DFT results

tetragonal AgAlTe₂ (I-42d) | PET-MAD-S 1.6+D3(BJ) (machine-learned potential) | atomic volume: 30.1 Å^3/atom [experiment: volume = 29.31 Å³/atom (diffraction)]
rhombohedral Cd₂HgZn₂S₅ (R3m) | r2SCAN meta-GGA | atomic volume: 23.1 Å^3/atom